Simulation summary

MgSnO₂ (space group P4mm) (at 2 GPa) was studied in PBEsol+U+D3(BJ), where its softest optical mode frequency at q = 0 (negative if unstable) equals 206.2 cm-1.
LiCrS₂ (space group P3̄m1) was studied in DFT-PBEsol (remark: not the ground state), where its bulk modulus B0 equals 69 GPa.
Within DFT-PBEsol, GeTi₃O₈ (space group Pmmm) is found to have a density of 4.694 g/cm3, an avg. NN distance rNN of 1.928 angstrom, an a-axis lattice constant of 2.919 angstrom, a b lattice parameter of 6.452 angstrom, a c lattice constant of 6.467 angstrom and a ⟨dNN⟩ (Ti site, 6-fold coordination) of 1.949 angstrom.
Within DFT-PBE, HfVP (space group Pnma) is found to have an E_form of -1.1 eV/atom.
Within DFT-PBE, NbWO₄ (space group Cmmm) (+4.5% shear strain between [001] and [100]) is found to have a theoretical VBM–CBM gap of 0.0 eV.
SnSi₃O₈ (space group Cmmm) was studied in LAK, where its theoretical VBM–CBM gap equals 4.5 eV.
Within DFT-r2SCAN, epsilon-FeSi-type nickel monosilicide (remark: doubtful: the average over energy may be far from the value at the Fermi level itself, and can even change the other way) is found to have an electronic density of states near the Fermi level (within about 0.2 eV) of 0.321 states/eV per atom.
Experiment gives unstrained Sn (Fd-3m) a volume of 34.19 Å³/atom (diffraction). Within DFT-PBEsol, alpha-tin (-1.5% uniaxial strain along [111]) is found to have a mean atomic volume of 34 Å^3/atom.
WV₃N₄ (space group P3̄m1) was studied in PET-MAD-S 1.6 (machine-learned potential), where its E_form equals -1.1 eV/atom.
Experimentally, unstrained SiC (3C, F-43m) has a smallest direct gap of 6.0 eV (298 K). 2H-SiC (space group P63mc) (+1.5% biaxial strain in the (0001) plane, other dimensions held) was studied in DFT-PBE, where its theoretical direct band gap equals 3.783 eV.
Within DFT-PBEsol, cubic Laves phase Au₂Pb (+1.6% biaxial strain in the (001) plane, other dimensions held) (remark: doubtful) is found to have a strain energy per atom of 7.257 meV atom⁻¹.
Within DFT-PBEsol, Cd₂Hg₂Se₃Te (space group Pm) is found to have a mean atomic volume of 30 Å^3/atom.
A 2D sheet of GaNbTe₂Se₂ was studied in DFT-r2SCAN (remark: doubtful), where its work function φ equals 5.1 eV.
BaPbZr2O6 (space group Amm2) was studied in BLYP (remark: doubtful), where its effective mass of electrons equals 0.69 m0.
Within DFT-PBEsol, WTi4C5 (space group R-3m) (-0.75% biaxial strain in the (0001) plane) is found to have an a-axis lattice constant of 3.016 angstrom, a c lattice constant of 37.56 angstrom, a density of 7.332 g/cm3, an avg. NN distance rNN of 2.139 angstrom, a shortest bond length from W to its first coordination sphere of 2.152 angstrom and a largest W–ligand distance in the first coordination shell of 2.152 angstrom.
Within DFT-r2SCAN, Au2CuSn3 (space group R-3c) is found to have an electronic density of states near the Fermi level (within about 0.4 eV) of 0.327 states/eV per atom.
Within PBE+D3(BJ), W₂Nb₂Se₇Te (space group Pm) (+3% biaxial strain in the (001) plane) is found to have an electronic density of states near the Fermi level (within about 0.4 eV) of 0.460 states/eV per atom, a strain energy per atom of 21.33 meV atom⁻¹ and an average in-plane stress (tensile positive) of 5.212 GPa.
Within DFT-r2SCAN, Si₅GeN₈ (space group Pm) (-3% biaxial strain in the (001) plane) is found to have an a-axis lattice constant of 7.430 angstrom, a b lattice parameter of 2.846 angstrom, a c lattice constant of 7.758 angstrom, a density of 3.749 g/cm3, an avg. NN distance rNN of 1.717 angstrom and a shortest bond length from Ge to its first coordination sphere of 1.782 angstrom.
Zr2Br3Cl5 (space group P1) (+1% biaxial strain in the (001) plane) was studied in PET-MAD-S 1.6+D3(BJ) (machine-learned potential), where its mean atomic volume equals 30 Å^3/atom.
HgZnTe₂ (space group P6₃mc) was studied in PET-MAD-S 1.6 (machine-learned potential), where its elastic tensor component C44 equals 16.62 GPa, its isotropic Poisson ratio (VRH) equals 0.314, its vL (polycrystal) equals 3.137 km s⁻¹, its polycrystalline shear wave velocity equals 1.633 km s⁻¹ and its θD from elastic constants equals 171.5 K.
Measurements on unstrained EuTe (Fm-3m) find a volume of 35.68 Å³/atom (diffraction). EuTe (space group Fm-3m) (-1% uniaxial strain along [111]) was studied in PET-OMat-S (machine-learned potential), where its mean atomic volume equals 35 Å^3/atom.
K₃Ta₂NbO₉ (space group P4/mmm) was studied in DFT-PBEsol, where its mean atomic volume equals 13 Å^3/atom.
Within GLLB-SC, Si3CO8 (space group C2) is found to have a hole eff. mass (directional harmonic avg.) of 2.988 m0.
platinum dialuminide (PtAl₂) (space group I4/mmm) (-2% biaxial strain in the (001) plane) was studied in EAM (force field), where its strain energy per atom equals 4.657 meV atom⁻¹ and its average in-plane stress (tensile positive) equals -2.268 GPa.